We ran PBE+D3 on Cd3HgS2Se2 in Cm (remark: doubtful: it includes the strain energy of another functional's geometry) and found that its E_f is -0.57 eV/atom.
We ran PBE on Au2Cu in P-3m1 and found that its near-Fermi-level density of states (DOS, window half-width ≈ 0.4 eV) is 0.299 states/eV per atom.
We ran PBE+D4 on the (110) face of zinc-blende aluminium arsenide (16.2 Å thick) (remark: doubtful: it includes the strain energy of another functional's geometry) and found that its surface energy γ is 0.95 J/m^2.
We ran PET-OMat-S (machine-learned potential) on HfTaNbC3 in I4mm and found that its bulk modulus K is 275 GPa.
When Nb substituting for Zr (site 1 of 2) in HfZr3O8 in I-42m (1 in 12) is calculated with PBEsol (remark: doubtful: differences from other cells or methods may come from unequal k-meshes, smearings or other settings), the maximum site-projected spin moment is 0.431 Bohr magnetons.
When an isolated sheet of GaS (gallium monosulfide) in P-6m2 (1 layer thick) is calculated with r2SCAN+rVV10, the calculated min. direct gap is 3.255 eV. Measurements on bulk GaS (P63/mmc) find a smallest direct gap of 3.05 eV.
We ran MACE-MPA-0+D3(BJ) (machine-learned potential) on InGaSeTe in R3m and found that its stiffness matrix element C44 is 14.29 GPa and its Poisson's ratio (Voigt–Reuss–Hill average) is 0.242.
We ran r2SCAN on the (100) face of FeNi2 in I4/mmm (6.3 Å thick) and found that its work function Φ is 4.22 eV.
We ran r2SCAN on Vac(N)⁰ (site 4 of 8) in SnSi5N8 in Pm (28-atom simulation cell) and found that its max. displacement of host atoms is 0.566 angstrom.
When Al(Si) (site 2 of 2) in Pd2Si (dipalladium silicide) in P-62m (dopant: Al, 16.7%) is calculated with PBE+D2, the near-Fermi-level density of states (DOS, window half-width ≈ 0.4 eV) is 0.295 states/eV per atom.
When Au3AsS3 in R3c is calculated with PET-MAD-S 1.6 (machine-learned potential), the stiffness matrix element C44 is 12.66 GPa, the frequency of the highest optical mode at Γ in the computed cell is 366.3 cm^-1, the Poisson's ratio (Voigt–Reuss–Hill average) is 0.347, the speed of sound (longitudinal, polycrystalline) is 2.267 km s⁻¹, the transverse sound velocity v_t of the polycrystalline aggregate is 1.097 km s⁻¹ and the Θ_D (elastic) is 130.7 K.
When GeSb2Se2Te2 in R3m is calculated with LDA, the volume is 26.3 Å^3/atom.